Computed values

* Ca3Ni6Si2 in Im-3m: DFT-r2SCAN net spin moment 0.00 Bohr magnetons per atom
* Ca4AgZn2 in I4/mmm: DFT-r2SCAN net spin moment 0.00 Bohr magnetons per atom
* Sr2Ni2Ge in R-3m: r2SCAN+rVV10 net spin moment 0.00 Bohr magnetons per atom
* Y4C2Bi in Cmcm: DFT-r2SCAN net spin moment 0.00 Bohr magnetons per atom
* double perovskite Ca2FeMoO6: r2SCAN+U net spin moment 0.40 Bohr magnetons per atom [measured: saturation moment per atom = 0.37 μB (monoclinic double perovskite, ceramic, SQUID magnetometry)]
* MnTeS2 in P2/m: r2SCAN+rVV10 net spin moment 0.74 Bohr magnetons per atom
* vaesite (NiS2): vdW-DF3-opt2 (remark: in its own antiferromagnetic order) net spin moment 0.00 Bohr magnetons per atom
* Fr3BiF7 in Cm: DFT-r2SCAN net spin moment 0.00 Bohr magnetons per atom
* BiMnO3 in C2/c: HSEsol net spin moment 0.80 Bohr magnetons per atom [measured: saturation moment per atom = 0.784 μB (monoclinic distorted perovskite, magnetization)]
* K2Hg2NiBr8 in C2/m: r2SCAN+U+rVV10 net spin moment 0.00 Bohr magnetons per atom
* Cs5N2I4 in P2/m: r2SCAN+rVV10 net spin moment 0.00 Bohr magnetons per atom
* AuPuF6 in P-1: DFT-r2SCAN net spin moment 0.00 Bohr magnetons per atom
* UFe5Si3 in P4/mmm: DFT-r2SCAN net spin moment 0.93 Bohr magnetons per atom
* ordered Ba0.5Sr0.5Zn in Pmc21: DFT-r2SCAN net spin moment 0.00 Bohr magnetons per atom
* CuPdCl4 in P-1: r2SCAN+rVV10 net spin moment 0.00 Bohr magnetons per atom
* honeycomb Li2IrO3: rVV10 net spin moment 0.00 Bohr magnetons per atom
* La4Ir2Sb in Cmcm: DFT-r2SCAN net spin moment 0.00 Bohr magnetons per atom
* CePt2 in Fd-3m: r2SCANh (remark: in its own antiferromagnetic order) net spin moment 0.00 Bohr magnetons per atom
* ZrCl3 in P63/mcm: r2SCAN+D3 (remark: in its own antiferromagnetic order) net spin moment 0.00 Bohr magnetons per atom
* La4IrAg2 in C2/m: DFT-r2SCAN net spin moment 0.00 Bohr magnetons per atom
* Ce2H4Se in R-3m: DFT-r2SCAN net spin moment 0.29 Bohr magnetons per atom
* Ba2Zn in Cmc21: DFT-r2SCAN net spin moment 0.00 Bohr magnetons per atom
* USI3 in Imma: r2SCAN+rVV10 net spin moment 0.00 Bohr magnetons per atom
* Ac2Br5 in P21/m: r2SCAN+rVV10 net spin moment 0.00 Bohr magnetons per atom
* Mn2N in Cmcm: DFT-r2SCAN net spin moment 0.00 Bohr magnetons per atom
* LaCu2F8 in C2: DFT-r2SCAN net spin moment 0.27 Bohr magnetons per atom
* C12H6KN4O2S in P21/m: r2SCAN+rVV10 net spin moment 0.00 Bohr magnetons per atom
* Fe2(SeO3)3 in P63/m: DFT (LDA) net spin moment 0.14 Bohr magnetons per atom
* Sr5Ag in P4/mmm: DFT-r2SCAN net spin moment 0.00 Bohr magnetons per atom
* K3NpSb3Se8 in R-3m: r2SCAN+rVV10 net spin moment 0.00 Bohr magnetons per atom
* Ba6IrSe2Br3 in C2/m: r2SCAN+rVV10 net spin moment 0.00 Bohr magnetons per atom
* Ba2MgPt in P3m1: r2SCAN+rVV10 net spin moment 0.01 Bohr magnetons per atom